Simulation summary

With DFT (r2SCAN), we obtain for VTi4SiSb2 [I4/mcm, #140] a volume of 16.9 Å³/atom.
Calculations on BeCdTe2 [I-42d, #122] with HSE06+D3 yield a volume of 26.6 Å³/atom.
Calculations on Ca8Ti15SnO40 [Cm] with r2SCANh yield a volume of 12.8 Å³/atom.
With DFT (r2SCAN), we obtain for Rh3Te2 [Cmcm] a volume of 18.0 Å³/atom. Measurements on it find a volume of 17.70 Å³/atom (diffraction).
Calculations on Pt3Ac [Pm-3m, #221] with DFT (r2SCAN) yield a volume of 19.9 Å³/atom.
With DFT (r2SCAN), we obtain for Zn9Ir2Sr [I4_1/amd, #141] a volume of 16.1 Å³/atom.
With r2SCAN-L, we obtain for C49 TiSi2 [Cmcm, #63] a volume of 14.3 Å³/atom. Experimentally, TiSi2 (Fddd) has a volume of 14.14 Å³/atom (diffraction).
With r2SCAN+rVV10, we obtain for GeSeS [I2_12_12_1, #24] a volume of 25.2 Å³/atom.
Calculations on CdK2GeTe4 [I-42m, #121] with DFT (r2SCAN) yield a volume of 34.0 Å³/atom.
Calculations on Pt4Zr3Sb4 [I-42m, #121] with DFT (r2SCAN) yield a volume of 23.2 Å³/atom.
Calculations on CuAgS [Cmcm, #63] with hybrid DFT (HSE06) yield a volume of 19.2 Å³/atom. Measurements on CuAgS (Cmcm) find a volume of 18.00 Å³/atom (diffraction).
Calculations on Ca12Fe3Al4Zr8SbSi4O48 [C2] with r2SCAN+U yield a volume of 12.5 Å³/atom.
Calculations on AuTlTe3 [C2/c, #15] with r2SCAN+rVV10 yield a volume of 32.2 Å³/atom.
With DFT (r2SCAN), we obtain for MgCa2O3 [P-3m1, #164] a volume of 12.2 Å³/atom.
Calculations on Ti4GeN3 [P6_3/mmc, #194] with r2SCAN+rVV10 yield a volume of 11.0 Å³/atom.
With DFT (r2SCAN), we obtain for V2As4O15 [P21] a volume of 14.2 Å³/atom.